Simulation summary

PET-MAD-S 1.6 (machine-learned potential) gives tetragonal CaSnSe₂ (space group P4/mmm, No. 123) a volume of 26.8 Å³/atom.

PET-OMat-S (machine-learned potential) predicts that tetragonal CoPt₃ (space group I4/mmm, No. 139) has a volume of 14.6 Å³/atom. Experiment gives CoPt3 (Pm-3m) a volume of 14.06 Å³/atom (diffraction).

DFT (LDA) predicts that La2Se3 (space group P21/m) has a volume of 31.0 Å³/atom.

DFT (LDA) predicts that rhombohedral Rb₃K₃TeS₂Se₃ (space group R3, No. 146) has a volume of 33.2 Å³/atom.